Calculated properties

Task: estimate the SevenNet-l3i5 (machine-learned potential) result for CdMg3Se3Te (R3m).
Answer: lowest zone-center optical phonon frequency (negative if imaginary) 54.28 cm^-1

Q: What does DFT (r2SCAN) give for rubidium azide (RbN3) (R-3m)?
A: The lowest zone-center optical phonon frequency (negative if imaginary) is 121.0 cm^-1.

Q: What does hybrid DFT (HSE06) give for CuCdGaS3 (Cm)?
A: The lowest zone-center optical phonon frequency (negative if imaginary) is 60.24 cm^-1.

Q: What does DFT (PBEsol) give for ZnGa4P4S (R3m)?
A: The lowest zone-center optical phonon frequency (negative if imaginary) is 54.60 cm^-1, the direction-averaged optical dielectric constant is 9.695 and the n_∞ (orientational average) is 3.114.

Measurements on In0.25Ga0.75N (alloy, P63mc) find a thermal conductivity of 2.8 W/(m K) (film, 608 nm, 295 K, time-domain thermoreflectance).
Task: estimate the DFT (PBEsol) result for ordered In0.25Ga0.75N (Amm2).
Answer: lowest zone-center optical phonon frequency (negative if imaginary) 101.4 cm^-1, directionally averaged lattice thermal conductivity κ_L at room temperature 77.93 W/m-K and isotopically pure lattice thermal conductivity κ_pure at room temperature, averaged over x, y and z 85.93 W/m-K

Q: What does DFT-LDA give for germanium ditelluride (GeTe2) (P21/c)?
A: The lowest zone-center optical phonon frequency (negative if imaginary) is 26.97 cm^-1.

Task: estimate the PBE0 result for ordered In0.4Al0.6P (I-4m2) (at 1 GPa).
Answer: lowest zone-center optical phonon frequency (negative if imaginary) 62.27 cm^-1

Task: estimate the DFT (PBEsol) result for Hf2CuAl (Pmmm).
Answer: lowest zone-center optical phonon frequency (negative if imaginary) 89.94 cm^-1

Q: What does PET-MAD-S 1.6+D3(BJ) (machine-learned potential) give for NaCuS (F-43m)?
A: The lowest zone-center optical phonon frequency (negative if imaginary) is 83.52 cm^-1.

Q: What does BEEF-vdW give for FeCoAl2 (Fm-3m) (at 15 GPa)?
A: The lowest zone-center optical phonon frequency (negative if imaginary) is 276.1 cm^-1.

Task: estimate the SevenNet-0 (machine-learned potential) result for WAu5 (R32).
Answer: lowest zone-center optical phonon frequency (negative if imaginary) 27.72 cm^-1

Task: estimate the DFT (PBEsol) result for BaSr3Cl4I4 (I4mm) (on the lattice of BaSr3Cl4Br4).
Answer: lowest zone-center optical phonon frequency (negative if imaginary) 34.56 cm^-1, direction-averaged optical dielectric constant 3.978, n_∞ (orientational average) 1.995 and extraordinary minus ordinary refractive index -0.075